Simulation summary

When BaMg₅As₄ (barium magnesium arsenide) (P3̄m1, No. 164) (temperature: 300) is calculated with Boltzmann equation in the hybrid HSE06, the mean lattice thermal conductivity at 300 K by the Boltzmann equation in HSE06 is 1.45 W/(m K), the lattice thermal conductivity in its worst direction at 300 K by the Boltzmann equation in HSE06 is 1.42 W/(m K), the ratio of the best direction's lattice thermal conductivity to the worst's at 300 K by the Boltzmann equation in HSE06 is 1.03, the mean width of the phonons, as a share of their frequency, at 300 K by the Boltzmann equation in HSE06 is 4.00 % and the share of the lattice thermal conductivity that is tunnelling between modes at 300 K by the Boltzmann equation in HSE06 is 13.64 %.

When potassium selenate (K₂SeO₄) (P2₁/c, No. 14) is calculated with DFT-HSE06, the calculated least direct gap is 3.78 eV.

When tetragonal BaO2 (I4/mmm) is calculated with full matrix elements in PBEsol, on HSE06's bands, the electron mobility from full matrix elements is 27 cm²/(V s).

When AlB2 (P6/mmm) is calculated with DFT-r2SCAN, the share of the positive part of the expansion at 300 K that modes with a negative Grüneisen parameter cancel, by r2SCAN is 0.00 %, the mean linear thermal expansion at 300 K in the full quasi-harmonic approximation by r2SCAN is 10.8 10⁻⁶/K and the thermal pressure coefficient from 300 to 1000 K by r2SCAN is 6.96 MPa/K.

When AgCu2AsTe4 (I-42m) is calculated with r2SCAN+rVV10, the volume is 28 Å³/atom.

When Mg₅CdO₆ (magnesium cadmium oxide) (P3̄m1, No. 164) is calculated with DFT-HSE06, the calculated band gap is 4.1 eV.

When wurtzite MgTe (P63mc) is calculated with r2SCAN+rVV10, the static dielectric constant is 7. Experimentally, it has a static permittivity of 6.1 (β, wurtzite).

We ran strained cells' levels (r2SCAN, without spin-orbit coupling) on AgZnGaSe3 (C2221) (temperature: 600, bands: hse06, carriers: electrons, doping: 19) and found that its electrons' deformation potential is 5.8 eV.

When CuInSiSe₄ (I4̄, No. 82) is calculated with DFT-r2SCAN, the electronic permittivity by r2SCAN is 7.55.

We ran DFT-r2SCAN on sodalite-type Mg₄P₆N₁₂S and found that its density is 2.82 g/cm³, its energy above competing phases is -98 meV/atom and its cohesive energy is 4.83 eV/atom.

When ScGaO₃ (scandium gallium oxide) (C2/m, No. 12) is calculated with PBE0, the volume is 12 Å³/atom.

We ran DFT-r2SCAN on CaRh2Si2 (I4/mmm) and found that its density is 6.04 g/cm³, its energy above competing phases is -115 meV/atom, its cohesive energy is 5.51 eV/atom and its states at Fermi level is 0.28 per eV per atom.

When Ti₃RhC₂ (titanium rhodium carbide) (P6₃/mmc, No. 194) is calculated with DFT-r2SCAN, the product of λ and the phonons' mean square energy in r2SCAN, with any correction for spin-orbit coupling is 300 meV² and the logarithmic mean energy of the phonons that couple is 21.6 meV.

When La2Zr2O7 (Fd-3m) is calculated with DFT-r2SCAN, the formation energy is -3.8 eV/atom. In the lab, La2Zr2O7 (Fd-3m) shows a formation enthalpy of -4102 kJ/mol (powder, 298 K, high-temperature oxide melt drop solution calorimetry).

We ran DFT-r2SCAN on Ni₅SnAs₂ (nickel tin arsenide) (I4/mmm, No. 139) and found that its density is 8.84 g/cm³, its cohesive energy is 4.06 eV/atom and its states at Fermi level is 0.396 per eV per atom.

We ran DFT-r2SCAN on a (011̄5)-oriented surface of LaRhF₆ (lanthanum rhodium fluoride) (R3̄, No. 148) (remark: may be polar) and found that its surface energy is 0.8 J/m2.

We ran DFT-r2SCAN on Ce₄N₃F (Cmmm, No. 65) and found that its bulk modulus is 101 GPa.

We ran DFT-HSE06 on BaBi2O4 (C2/m) and found that its calculated least direct gap is 4.05 eV, its density is 6.49 g/cm³ and its energy above competing phases is -35 meV/atom.

When tricalcium aluminate (Ca₃Al₂O₆) (I4/mmm, No. 139) (temperature: 600) is calculated with Boltzmann equation in the hybrid HSE06, the mean lattice thermal conductivity at 600 K by the Boltzmann equation in HSE06 is 3.91 W/(m K), the lattice thermal conductivity in its worst direction at 600 K by the Boltzmann equation in HSE06 is 2.54 W/(m K), the ratio of the best direction's lattice thermal conductivity to the worst's at 600 K by the Boltzmann equation in HSE06 is 1.81, the mean width of the phonons, as a share of their frequency, at 600 K by the Boltzmann equation in HSE06 is 7.30 % and the share of the lattice thermal conductivity that is tunnelling between modes at 600 K by the Boltzmann equation in HSE06 is 28.00 %.

When CsHgI₃ (cesium mercury iodide) (Pmma, No. 51) is calculated with DFT-HSE06, the calculated least direct gap is 2.54 eV.

We ran DFT-r2SCAN on MnSnF₆ (manganese tin fluoride) (R3̄, No. 148) and found that its shear modulus is 21 GPa and its Young's modulus is 43 GPa.

We ran DFT-r2SCAN on the (103) surface of La2InO2 (I4/mmm) and found that its ionization potential is 2.9 eV.

We ran Meep, on r2SCAN on Sc₂SbP (P6₃/mmc, No. 194) and found that its wire-grid extinction ratio at 365 nm is 26.1 dB and its wire-grid transmittance at 365 nm is 65 %.

We ran DFT-r2SCAN on Pd5Zn2P (Pmc21) (no spin) and found that its volume is 14 Å³/atom.

We ran DFT-PBEsol on yttrium scandate (YScO₃) (Pnma, No. 62) (temperature: 300) and found that its lattice thermal conductivity along c at 300 K by the Boltzmann equation in PBEsol is 3.02 W/(m K). Experimentally, YScO3 (cubic sesquioxide, Ia-3) has a thermal conductivity of 4.1 W/(m K) (single crystal, undoped).

When Cd₄ZnTe₅ (cadmium zinc telluride) (R3m, No. 160) is calculated with DFT-r2SCAN, the formation energy is -0.6 eV/atom.

We ran DFT-r2SCAN on the (311) surface of C15 TaV2 (Fd-3m) and found that its work function is 4.0 eV.

We ran DFT-r2SCAN on La₂(CN₂)NCl (Cmmm, No. 65) and found that its volume is 18 Å³/atom. When La2(CN2)NCl (Cmmm) is measured, the volume is 18.23 Å³/atom (293 K, diffraction).

When Mg2TeO5 (C2/c) is calculated with DFT-r2SCAN, the shear modulus is 75 GPa and the Young's modulus is 190 GPa.

We ran DFT-HSE06 on Sr₂MgH₆ (strontium magnesium hydride) (P3̄m1, No. 164) and found that its calculated band gap is 3.7 eV.

We ran DFT-r2SCAN on Hf₃Ni₃Sb₄ (hafnium nickel antimonide) (I4̄3d, No. 220) and found that its magnetic moment is 0.0 μB/atom.

We ran DFT-r2SCAN on Ta₂GaC MAX phase (P6₃/mmc, No. 194) and found that its root-mean-square Fermi velocity is 5.92 10⁵ m/s, its plasma frequency along a is 5.76 eV, its plasma frequency along b is 5.76 eV and its plasma frequency along c is 2.81 eV.